DFT results

According to DFT-r2SCAN, cubic RbK3PbGe3 in #218 (temperature: 300) has a c-axis phonon thermal conductivity κ_ph at T = 300 K (Boltzmann transport equation, r²SCAN meta-GGA) of 0.26 W/m-K.
According to r2SCAN+rVV10, Ba2Y3Te4F2 in P-3m1 has a volumetric mass density of 5.79 g/cc, a formation energy with respect to competing phases of 97 meV/atom, a cohesive energy of the solid of 5.01 eV atom⁻¹ and an electronic density of states at the Fermi level N(E_F) of 0.45 per eV per atom.
At the r2SCAN+U level, triclinic Mg2TiTaO6 in #1 shows a G of 81 GPa and a modulus of elasticity of 209 GPa.
At the BSE on r2SCAN level, orthorhombic nitrosonium tetrafluoroborate in #62 shows a X-ray linear dichroism (XLD) at the oxygen K edge of 11.92 Mb and a redshift of the first oxygen K-edge peak from the conduction band onset by the Bethe-Salpeter equation of 8.2 eV.
According to r2SCAN+rVV10, the (102) facet of orthorhombic Rb2BrCl5 in #31 has a γ_surf of 0.2 J/m2.
At the a Pourbaix diagram (r2SCAN, with tabulated energies of ions and oxides) level, orthorhombic Al20Si4P15 in #51 (pH: 7) shows an energy above the Pourbaix hull at pH = 7 and E = 1.23 V of 8.07 eV atom⁻¹, a dissolved plus gaseous atom fraction on an O- and H-free basis (pH = 7, E = 1.23 V) of 23 % and a V(O-containing solid products)/V(parent) at pH 7, E = 1.23 V of 1.5.
According to Boltzmann equation in the hybrid HSE06, orthorhombic Ba2CuWO6 in #36 (temperature: 300) (remark: without scattering by spins) has an average lattice thermal conductivity at 300 K (HSE06) of 1.75 W/m-K, a lattice thermal conductivity along the least conductive direction at 300 K (BTE, HSE06) of 1.60 W/m-K and a HSE06 Boltzmann-transport lattice thermal conductivity anisotropy (highest/lowest direction) at 300 K of 1.18.
According to r2SCAN+rVV10, rhombohedral ScSnS3 in #148 has a lightest principal electron mass of 0.49 m₀, an effective electron mass m_n* in the direction of largest mass of 17.12 m₀, a vertical energy gap from the conduction band edge to the next band up of 1.11 eV, a closest approach in energy of the next band to the lowest conduction band in the vicinity of the CBM of 0.92 eV, an absolute CBM offset between spin channels of 0.00 eV and a hole effective mass in the lightest direction of 0.46 m₀.
At the Boltzmann equation in PET-MAD, on a structure that the potential relaxed and DFT didn't level, orthorhombic BeSiO3 in #72 (temperature: 300, grain: 20) shows a direction-averaged κ_L for 20 nm grains at 300 K from the phonon BTE with an MLIP of 8.38 W/m-K.
According to DFT-r2SCAN, Cu3H2 in R-3c has a volumetric mass density of 8.05 g/cc, a formation energy with respect to competing phases of 184 meV/atom, a cohesive energy of the solid of 3.09 eV atom⁻¹ and an electronic density of states at the Fermi level N(E_F) of 0.15 per eV per atom.
According to DFT-r2SCAN, the (110) surface of Co9Al7 in Pm-3m has a γ_surf of 2.2 J/m2.
As measured, KVO3 (Pbcm) has a density of 2.9 g/cm³ (orthorhombic, directly measured). According to r2SCAN+rVV10, orthorhombic potassium metavanadate in #57 has a volumetric mass density of 3.02 g/cc, a formation energy with respect to competing phases of -21 meV/atom and a cohesive energy of the solid of 5.45 eV atom⁻¹.